{"formula": "Ti4MoIr3", "sg": "I4/mmm", "case": "on the lattice of Hf4MoIr3", "xc": "DFT (PBEsol)", "average distance from each atom to its closest neighbor [angstrom]": 2.794, "⟨dNN⟩ (Ti site, 8-fold coordination) [angstrom]": 2.810}
{"formula": "Ba2La2O5", "sg": "P21/c", "xc": "r2SCAN meta-GGA", "formation energy per atom [eV/atom]": -3.34}
{"formula": "CrAs2", "sg": "P63/mmc", "xc": "DFT (PBEsol)", "lowest optical phonon frequency at Γ (imaginary shown as negative) [cm⁻¹]": 65.16}
{"formula": "Ca2CoNi3P4", "sg": "P-4m2", "xc": "BEEF-vdW", "net magnetization [μB per atom]": 0.13}
{"formula": "TaGe2", "sg": "Fddd", "experimental value": "TaGe2 (P6222): volume 15.79 Å³/atom (diffraction)", "xc": "r2SCAN meta-GGA", "V/N [Å³ per atom]": 18.1}
{"formula": "MgZrCoIn", "sg": "P42/mmc", "xc": "DFT (PBEsol)", "V/N [Å³ per atom]": 17.3}
{"formula": "C2F3N", "sg": "P21/c", "case": "at 1.5 GPa", "xc": "rVV10", "remark": "doubtful: the cell isn't fully relaxed", "CBM effective mass [m0]": 2.60}
{"formula": "HfZr3Sb2P2", "sg": "P3m1", "case": "-1% biaxial strain in the (10-10) plane", "xc": "r2SCAN meta-GGA", "V/N [Å³ per atom]": 20.9}